Calculated properties

GGA-PBEsol predicts that cadmium manganese selenide (CdMnSe2) (space group R-3m, No. 166) has a density of states within about 0.4 eV of the Fermi energy of 0.204 states/eV per atom and a maximum atom-resolved spin moment of 4.182 μB.

DFT-LDA gives GeSc2Te4 (space group I-4m2, No. 119) a theoretical lowest direct band-gap energy E_dir of 0.148 eV.

r2SCAN+SOC predicts that tantalum niobium vanadium carbide (TaNb2VC3) (space group R3m, No. 160) (remark: doubtful: it includes the strain energy of another functional's geometry) has an enthalpy of formation of -0.66 eV per atom.

GW (G0W0 from PBE) predicts that NaBrF (space group I4/mmm, No. 139) (at a pressure of 4.5 GPa) has a theoretical band-gap energy of 3.10 eV.

PET-OMAD-S (machine-learned potential) gives Te4Se5 (space group P1, No. 1) (P1 configuration, 89% heteroatomic pairs) an atomic volume of 27.5 Å3/atom.

GGA-PBE predicts that SnGe3Si2N8 (space group Pm, No. 6) has a hole effective mass (harmonic mean over directions) of 2.475 mₑ.

Stillinger-Weber (force field) gives ordered Cd0.75Hg0.25S (space group P3m1, No. 156) (uniaxial [11-20] strain of +2%) an atomic volume of 25.2 Å3/atom.

PET-MAD-S 1.6+D3(BJ) (machine-learned potential) gives gallium(II) sulfide (space group R3m, No. 160) an atomic volume of 21.3 Å3/atom. When GaS (P63/mmc) is measured, the volume is 21.57 Å³/atom (diffraction).

Stillinger-Weber (force field) predicts that Cd4SSeTe2 (space group R3m, No. 160) (remark: without LO-TO splitting) has a highest-frequency Γ mode without LO–TO splitting of 343 cm^-1.

GGA-PBEsol predicts that iron carbide (Fe4C) (space group Pm-3m, No. 221) (fixed Fe4N cell) has a magnetization M of 1.57 μB per atom.

MACE-MPA-0 (machine-learned potential) predicts that SnPd2Te4Se2 (space group P3m1, No. 156) (remark: doubtful: it includes the strain energy of another functional's geometry) has an enthalpy of formation of -0.23 eV per atom.

GGA-PBEsol gives Cs2AgTiF6 (space group Fm-3m) (remark: doubtful: the average over energy may be far from the value at the Fermi level itself, and can even change the other way) a density of states within about 0.2 eV of the Fermi energy of 0.769 states/eV per atom.

SevenNet-l3i5 (machine-learned potential) predicts that cesium arsenide (space group Fm-3m, No. 225) (at a pressure of 2 GPa) has an atomic volume of 40.0 Å3/atom. Measurements on Cs3As (P63cm) at ambient pressure find a volume of 46.77 Å³/atom (293 K, diffraction).

r2SCAN+rVV10 gives silver indium scandium oxide (Ag2InScO4) (space group P-3m1, No. 164) ((0001) plane strained biaxially by +1%) a theoretical lowest direct band-gap energy E_dir of 2.052 eV.

GGA-PBE gives HfZrCuAl (space group F-43m) an atomic volume of 18.4 Å3/atom.

WC gives MoNb7N8 (space group P2/m) an enthalpy of formation of -1.26 eV per atom.